DFT (PBEsol) run on cadmium aluminum indium oxide (CdAlInO4) [No. 74] finished: Hill shear modulus = 59.21 GPa, aggregate Young's modulus Y (VRH) = 157.6 GPa, highest zone-center phonon frequency of the computed cell = 647.6 1/cm, energy relative to the composition-weighted average of CdIn2O4 and CdAl2O4 in their Fd-3m forms = 31.70 meV per atom, ν_H = 0.331, v_L (polycrystal) = 6.124 km s⁻¹
PET-MAD-S 1.6 (machine-learned potential) run on ScAgGa intermetallic [No. 194] finished: Hill shear modulus = 46.60 GPa, aggregate Young's modulus Y (VRH) = 118.9 GPa, single-crystal elastic constant C11 = 188.8 GPa, single-crystal elastic constant C12 = 74.05 GPa, single-crystal elastic constant C13 = 50.01 GPa, single-crystal elastic constant C33 = 108.0 GPa
MACE-MPA-0 (machine-learned potential) run on tristrontium aluminate [No. 139] finished: Hill shear modulus = 70.14 GPa, aggregate Young's modulus Y (VRH) = 176.1 GPa, single-crystal elastic constant C11 = 188.2 GPa, single-crystal elastic constant C12 = 126.5 GPa, single-crystal elastic constant C13 = 58.55 GPa, single-crystal elastic constant C33 = 218.4 GPa
PET-OMAD-S (machine-learned potential) run on Cu2CdGeS3Se [No. 8] finished: Hill shear modulus = 25.92 GPa, aggregate Young's modulus Y (VRH) = 69.53 GPa, ν_H = 0.341, v_L (polycrystal) = 4.622 km s⁻¹, polycrystalline shear wave velocity = 2.269 km s⁻¹, elastic Debye temperature θ_D = 279.1 K
DFT (PBEsol) run on Ba5Sr2Au2 intermetallic [No. 164] finished: Hill shear modulus = 5.27 GPa, aggregate Young's modulus Y (VRH) = 13.85 GPa, single-crystal elastic constant C11 = 22.56 GPa, single-crystal elastic constant C12 = 7.48 GPa, single-crystal elastic constant C13 = 6.97 GPa, single-crystal elastic constant C33 = 24.60 GPa
MACE-MPA-0 (machine-learned potential) run on gold copper germanide (Au2Cu8Ge) [No. 12] finished: Hill shear modulus = 28.17 GPa, aggregate Young's modulus Y (VRH) = 78.07 GPa, ν_H = 0.385, v_L (polycrystal) = 3.828 km s⁻¹, polycrystalline shear wave velocity = 1.653 km s⁻¹, elastic Debye temperature θ_D = 229.2 K
DFT (PBEsol) run on francium nickel telluride (Fr2Ni3Te4) [No. 69] finished: Hill shear modulus = 9.48 GPa, aggregate Young's modulus Y (VRH) = 24.31 GPa, ν_H = 0.282, v_L (polycrystal) = 2.156 km s⁻¹, polycrystalline shear wave velocity = 1.188 km s⁻¹
SevenNet-0 (machine-learned potential) run on ordered CuIn0.25Ga0.25Al0.5S2 [No. 38] finished: Hill shear modulus = 27.10 GPa, aggregate Young's modulus Y (VRH) = 72.17 GPa, highest zone-center phonon frequency of the computed cell = 414.0 1/cm, energy relative to the composition-weighted average of Cu2InAlS4 and Cu2GaAlS4 in their I-42m forms = 3.273 meV per atom, ν_H = 0.332, v_L (polycrystal) = 5.190 km s⁻¹
MACE-MPA-0 (machine-learned potential) run on orthorhombic iron disulphide finished: Hill shear modulus = 116.5 GPa, aggregate Young's modulus Y (VRH) = 290.5 GPa, ν_H = 0.247, v_L (polycrystal) = 8.347 km s⁻¹, polycrystalline shear wave velocity = 4.838 km s⁻¹, elastic Debye temperature θ_D = 674.0 K; vs expt.: FeS2 (Pa-3): longitudinal speed of sound 7.87 km/s (from the elastic moduli and density); FeS2 (phase not stated): Debye temperature 645 K (100 to 300 K, calorimetric, chosen to fit specific heat at 100-300 K); FeS2 (pyrite, Pa-3): shear modulus 125.7 GPa (298 K, isotropic average), Young's modulus 286.8 GPa (298 K, average value), Poisson's ratio 0.15 (isotropic polycrystalline average), transverse speed of sound 5.45 km/s
DFT (PBEsol) run on cadmium zinc sulfide (CdZn2S3) [No. 36] finished: Hill shear modulus = 27.06 GPa, aggregate Young's modulus Y (VRH) = 72.21 GPa, ν_H = 0.334, v_L (polycrystal) = 4.919 km s⁻¹, polycrystalline shear wave velocity = 2.455 km s⁻¹, elastic Debye temperature θ_D = 297.6 K
DFT (PBEsol) run on MgHg2STe2 [No. 1] finished: Hill shear modulus = 13.58 GPa, aggregate Young's modulus Y (VRH) = 36.92 GPa, ν_H = 0.360, v_L (polycrystal) = 3.097 km s⁻¹, polycrystalline shear wave velocity = 1.450 km s⁻¹, elastic Debye temperature θ_D = 155.5 K
DFT (PBEsol) run on strontium nickel oxide (Sr4NiO6) [No. 167] finished: Hill shear modulus = 56.81 GPa, aggregate Young's modulus Y (VRH) = 143.7 GPa, single-crystal elastic constant C11 = 171.8 GPa, single-crystal elastic constant C12 = 65.76 GPa
PET-OMat-S (machine-learned potential) run on Hf6CoIn2 intermetallic [No. 189] finished: Hill shear modulus = 50.35 GPa, aggregate Young's modulus Y (VRH) = 129.8 GPa, single-crystal elastic constant C11 = 161.8 GPa, single-crystal elastic constant C12 = 82.05 GPa, single-crystal elastic constant C13 = 69.37 GPa, single-crystal elastic constant C33 = 159.7 GPa
PET-OMAD-S (machine-learned potential) run on In2Al4N3P3 [No. 8] finished: Hill shear modulus = 41.77 GPa, aggregate Young's modulus Y (VRH) = 110.0 GPa, ν_H = 0.316, Vickers hardness (empirical model) = 6.307 GPa
r2SCAN meta-GGA run on MnGaIn intermetallic [No. 38] (remark: doubtful) finished: Hill shear modulus = 34.47 GPa, aggregate Young's modulus Y (VRH) = 84.89 GPa, ν_H = 0.231, v_L (polycrystal) = 3.832 km s⁻¹, polycrystalline shear wave velocity = 2.266 km s⁻¹, elastic Debye temperature θ_D = 276.5 K
PET-OMAD-S (machine-learned potential) run on Mg4Cu2Zn intermetallic [No. 166] finished: Hill shear modulus = 20.88 GPa, aggregate Young's modulus Y (VRH) = 55.57 GPa, single-crystal elastic constant C11 = 94.11 GPa, single-crystal elastic constant C12 = 54.07 GPa, single-crystal elastic constant C13 = 25.19 GPa, single-crystal elastic constant C33 = 98.42 GPa
PET-OMat-S (machine-learned potential) run on vanadium ruthenium silicide (V2RuSi2) [No. 127] finished: Hill shear modulus = 84.85 GPa, aggregate Young's modulus Y (VRH) = 220.6 GPa, single-crystal elastic constant C11 = 339.2 GPa, single-crystal elastic constant C12 = 134.8 GPa, single-crystal elastic constant C13 = 164.6 GPa, single-crystal elastic constant C33 = 170.3 GPa
SevenNet-l3i5 (machine-learned potential) run on TaV3Mo2Os2 intermetallic [No. 224] finished: Hill shear modulus = 53.30 GPa, aggregate Young's modulus Y (VRH) = 149.1 GPa, highest zone-center phonon frequency of the computed cell = 241.7 1/cm, energy relative to the composition-weighted average of Ta2MoOs and V2MoOs in their Fm-3m forms = 10.83 meV per atom, ν_H = 0.399, v_L (polycrystal) = 4.980 km s⁻¹
SevenNet-0 (machine-learned potential) run on Ag2GeTe3 [Cmc21] finished: Hill shear modulus = 6.74 GPa, aggregate Young's modulus Y (VRH) = 19.05 GPa, highest zone-center phonon frequency of the computed cell = 211.8 1/cm, ν_H = 0.413, v_L (polycrystal) = 2.811 km s⁻¹, polycrystalline shear wave velocity = 1.083 km s⁻¹
DFT (PBEsol) run on strontium metasilicate [No. 33] finished: Hill shear modulus = 22.61 GPa, aggregate Young's modulus Y (VRH) = 60.29 GPa, ν_H = 0.334, v_L (polycrystal) = 5.310 km s⁻¹, polycrystalline shear wave velocity = 2.654 km s⁻¹
SevenNet-l3i5+D3(BJ) (machine-learned potential) run on copper bismuth selenide (CuBiSe2) [No. 62] finished: Hill shear modulus = 12.44 GPa, aggregate Young's modulus Y (VRH) = 34.48 GPa, ν_H = 0.386
EAM (force field) run on Ta3W2Mo [P4/mmm] finished: Hill shear modulus = 97.45 GPa, aggregate Young's modulus Y (VRH) = 256.7 GPa, single-crystal elastic constant C11 = 338.0 GPa, single-crystal elastic constant C12 = 180.8 GPa, single-crystal elastic constant C13 = 181.4 GPa, single-crystal elastic constant C33 = 339.2 GPa
PET-OMat-S (machine-learned potential) run on MgLaAg2 intermetallic [No. 194] finished: Hill shear modulus = 17.32 GPa, aggregate Young's modulus Y (VRH) = 46.98 GPa, single-crystal elastic constant C11 = 79.81 GPa, single-crystal elastic constant C12 = 49.86 GPa, single-crystal elastic constant C13 = 37.01 GPa, single-crystal elastic constant C33 = 83.52 GPa
MACE-MPA-0 (machine-learned potential) run on W3Mo4 intermetallic [No. 12] finished: Hill shear modulus = 130.3 GPa, aggregate Young's modulus Y (VRH) = 346.0 GPa, ν_H = 0.328, v_L (polycrystal) = 6.027 km s⁻¹, polycrystalline shear wave velocity = 3.049 km s⁻¹, elastic Debye temperature θ_D = 405.2 K